Simulation summary

GeSc2Te in R-3m
functional: PBEsol
compression modulus: 74 GPa

KSSeY in R3m
functional: PBEsol
Debye temperature from elastic constants: 299.8 K

CuPd3Zn2 in P4/mmm
functional: LAK
volume per atom: 14.7 A^3/atom

F4S3SeZn4 in P1
functional: r2SCAN
highest Γ-point phonon frequency of the simulation cell: 520.9 cm-1
excess enthalpy over a mechanical mixture of C2 ZnSeF and C2 ZnSF: 1.981 meV atom⁻¹

GeIrPt in F-43m
functional: r2SCAN
ρ: 15.91 g/cc
average nearest-neighbor distance: 2.498 Å
a-axis lattice constant: 5.769 Å
average nearest-neighbor distance at the 4-coordinate Ir site: 2.498 Å

HfHgS2 in R-3m
functional: PET-OMAD-S (machine-learned potential)
E_form: -1.14 eV per atom

BeCd2S4Zn in R3m
functional: PBEsol
remark: doubtful
lattice thermal conductivity κL along c at 300 K: 2.683 W/mK

Cd4HgTe5 in R3m, pressurized to 8 GPa
functional: LDA
computed energy gap: 0.40 eV
lab value: Cd4HgTe5 (alloy, F-43m) at ambient pressure: band gap 1.05 eV (300 K, optical transmission)

LaSbS2F2 in Pmn21
functional: r²SCAN+D3(BJ)
ρ: 5.250 g/cc
average nearest-neighbor distance: 2.449 Å
a-axis lattice constant: 3.957 Å
lattice parameter b: 6.935 Å
c-axis length: 8.363 Å
average nearest-neighbor distance at the 6-coordinate La site: 2.682 Å

GdLaNO in P2/m
functional: SevenNet-l3i5 (machine-learned potential)
remark: doubtful: the cell and its end members may not have kept one structure
excess enthalpy over a mechanical mixture of R-3m GdLaO2 and R-3m GdLaN2: -40.60 meV atom⁻¹

B4P3Sb in P3m1, ε_[1-100] = +1%, uniaxial
functional: HSE12s
computed energy gap: 0.41 eV

Ti3In2Al in P4/mmm, on the lattice of Sc3In2Al
functional: r²SCAN+SOC
mean density of states in a window of roughly ±0.2 eV centred on EF: 0.926 states/eV per atom

GaAl2P2Sb in I-4m2, at 3 GPa
functional: PET-OMat-S (machine-learned potential)
volume per atom: 22.8 A^3/atom

Hf2Zr2Se7Te in Pm
functional: r²SCAN+D3(BJ)
a-axis lattice constant: 6.568 Å
lattice parameter b: 3.797 Å
c-axis length: 12.60 Å
ρ: 6.445 g/cc
average nearest-neighbor distance: 2.688 Å
interaxial angle β in the conventional cell: 90.13 deg

Sr2ZrAlO6 in Fm-3m
functional: HSE06
lowest q = 0 optical phonon frequency ν_opt (minus sign if imaginary): 78.30 cm-1

CaN2Cl2 in C2/m, +1.6% biaxial strain in the (001) plane
functional: r²SCAN+rVV10
total energy per atom referenced to zero strain: 1.471 meV atom⁻¹
mean in-plane normal stress in the tension-positive convention: 0.563 GPa

Mg2AuGaSe4 in I-42m, at 6 GPa
functional: AM05
computed direct gap Eg,dir: 1.257 eV

MnRhSiTi in F-43m
functional: HISS
compression modulus: 250 GPa

HgCd3S3Te in R3m
functional: HSE06
remark: doubtful: the gap is so narrow that the bands may be inverted
conduction-band effective mass: 0.07 mₑ

h-BN in P63/mmc, at 4 GPa
functional: PBEsol on HSE06 bands + spin-orbit coupling
one-third of the trace of the electron mobility tensor at 300 K: 30.90 cm²/(V s)
in-plane (basal) electron mobility at 300 K: 44.03 cm²/(V s)
μn (∥ c, T = 300 K): 4.634 cm²/(V s)
hole mobility μh at 300 K (averaged over directions): 112.9 cm²/(V s)
hole mobility in the ab plane at 300 K: 147.4 cm²/(V s)
μh along c at 300 K: 43.72 cm²/(V s)
lab value: BN (hexagonal (h-BN), P63/mmc) at ambient pressure: hole mobility 20 cm²/(V s); BN (hexagonal, P63/mmc) at ambient pressure: electron mobility 50 cm²/(V s)

C40 chromium disilicide in P6_222, +4.5% [11-20] uniaxial strain, lateral dimensions fixed
functional: r2SCAN
computed energy gap: 0.52 eV
lab value: unstrained CrSi2 (P6222): band gap 0.3 eV (approximate)

InPb in P4/mmm, constrained to the InSn lattice
functional: r2SCAN
computed energy gap: 0.00 eV
lab value: unstrained InPb (phase not stated): band gap 0 eV (a metal, no gap)

Gd5In in P4/mmm
functional: r2SCAN
remark: doubtful: it relaxed to a cell whose proportions differ from the given one's by over 8%
volume per atom: 32.3 A^3/atom

CGe2Si5 in I-42m, +2.25% [110]/[001] shear strain
functional: r2SCAN
computed energy gap: 0.37 eV